r2SCAN predicts that the (130) surface of Cd3NiCr8S16 (Cc) (remark: may be polar) has a surface energy of 0.93 J/m2.
r2SCAN+rVV10 predicts that Cu$_2$Se$_3$ (Pnnm, No. 58) has an energy of formation of -0.12 eV/atom.
r2SCAN+rVV10 gives GeS (R$\bar{3}$m, No. 166) a net moment of 0.00 μB/atom.
r2SCAN gives Mn$_3$Ni (P4/mmm, No. 123) a shear modulus of 49 GPa and a Young's modulus of 127 GPa.
PBEsol predicts that L21 Fe$_2$CrGa (Fm$\bar{3}$m, No. 225) has a bulk modulus of 247 GPa.
r2SCAN gives In7Te (Fm-3m) a density of 6.91 g/cm³, an energy above competing phases of 96 meV/atom and a states at Fermi level of 0.38 per eV per atom.
the RPA on formation and cohesion (on r2SCAN's orbitals) gives FePSe (P2$_1$/c, No. 14) a formation energy by the RPA of -0.48 eV per atom and a cohesive energy by the RPA of 3.79 eV per atom.
r2SCAN gives rock-salt CaSe (Fm-3m) a theoretical least direct gap of 3.46 eV. In the lab, it shows a smallest direct gap of 4.9 eV (at an unstated temperature).
r2SCAN gives Zn$_{10}$W$_3$O$_{16}$ (P3, No. 143) (no spin) a density of 6.69 g/cm³, a cohesive energy of 4.49 eV/atom and a states at Fermi level of 0.258 per eV per atom.
r2SCAN gives SmAgUO5 (Cc) (remark: 4f moments left out) a net moment of 0.00 μB/atom.
HSE06 predicts that hexagonal perovskite Ba$_5$Ta$_4$O$_{15}$ has a net moment of 0.00 μB/atom.
r2SCAN+rVV10 predicts that CaCI (C2/m, No. 12) has a density of 3.61 g/cm³, an energy above competing phases of 77 meV/atom and a cohesive energy of 4.76 eV/atom.
r2SCAN+DMFT at 600 K with a fixed double counting gives HfNbMn$_4$Al$_2$ (P4/mmm, No. 123) (double counting: fixed, bands: r2scan, kelvin: 600) a magnetic ions' share of the states at the poorer edge of the gap by DMFT, taken as 0 if there is no gap or a wide band sets it of 0.00 %.
r2SCAN gives Sc$_2$MgFe (I4/mmm, No. 139) a volume of 19.9 Å³/atom.
r2SCAN gives the (110) surface of Ruddlesden–Popper Sr3Ti2O7 (I4/mmm) a surface energy of 1.08 J/m2.
r2SCAN+rVV10 gives PF$_3$ (P2$_1$2$_1$2$_1$, No. 19) a net moment of 0.00 μB/atom.